DFT results

HSE06@PBE run on hexagonal K3ClBr2 (P-6m2) finished: theoretical electronic band gap = 5.59 eV
HSE06@PBE run on M'-yttrium tantalate, relaxed from P2/c finished: theoretical electronic band gap = 5.93 eV; vs measured: optical gap 5.1 eV (at an unstated temperature, from absorption and luminescence, on a powder)
PBE run on tetragonal Al5CuW2 (P4/mmm), under uniaxial strain of +0.8% in the [100] direction finished: theoretical electronic band gap = 0.00 eV
r²SCAN+rVV10 run on WMo3Se7Te (P3m1) finished: theoretical electronic band gap = 0.68 eV
WC run on SnSeTe (P-3m1), on the lattice of WSeTe finished: theoretical electronic band gap = 0.00 eV
PBE run on rhombohedral MnTaB4 (R3m), (0001) biaxial strain, ε = +1% finished: theoretical electronic band gap = 0.00 eV
rev-vdW-DF2 run on AgSbNCl (R3m) finished: theoretical electronic band gap = 0.43 eV
r2SCAN run on rhombohedral Ga2MgP2 (R-3m), lattice parameters set to MgGa2As2 values finished: theoretical electronic band gap = 0.00 eV
LDA run on rhombohedral Sc2LuLaO6 (R32), lattice parameters set to LaLuIn2O6 values finished: theoretical electronic band gap = 3.38 eV
HSEsol run on hafnium ditelluride (HfTe2), isolated sheet finished: theoretical electronic band gap = 0.00 eV
LDA run on Sr3Co2Se5Cl2 (I4/mmm) finished: theoretical electronic band gap = 0.00 eV
r2SCAN run on Ni6Si2Ge (P-6), at 15 GPa finished: theoretical electronic band gap = 0.00 eV